Simulation summary

[MACE-MPA-0 (machine-learned potential)] tetragonal Rb2MnCl4 (rubidium manganese chloride) (I4/mmm, No. 139): volume per atom = 30.5 Å3/atom [measured: volume = 29.40 Å³/atom (diffraction)]
[PBEsol] GeSi2 (Imma): lowest optical phonon frequency at Γ (imaginary shown as negative) = 96.40 cm⁻¹, isotropic average of the lattice thermal conductivity tensor at room temperature = 43.96 W m-1 K-1, mean κ_lat of the monoisotopic crystal at room temperature = 48.79 W m-1 K-1
[PET-OMat-S (machine-learned potential)] LaAuPdIn (R3m): enthalpy of formation = -0.73 eV per atom
[HSE06] monoclinic intermetallic Ca2Mg3Pd2 (C2/m, No. 12), +2% (001) biaxial strain, out-of-plane dimension fixed: average DOS within approximately ±0.2 eV of the Fermi level = 0.413 states/eV per atom, strain energy = 5.571 meV/atom, average in-plane normal stress (+ tensile, − compressive) = 1.865 GPa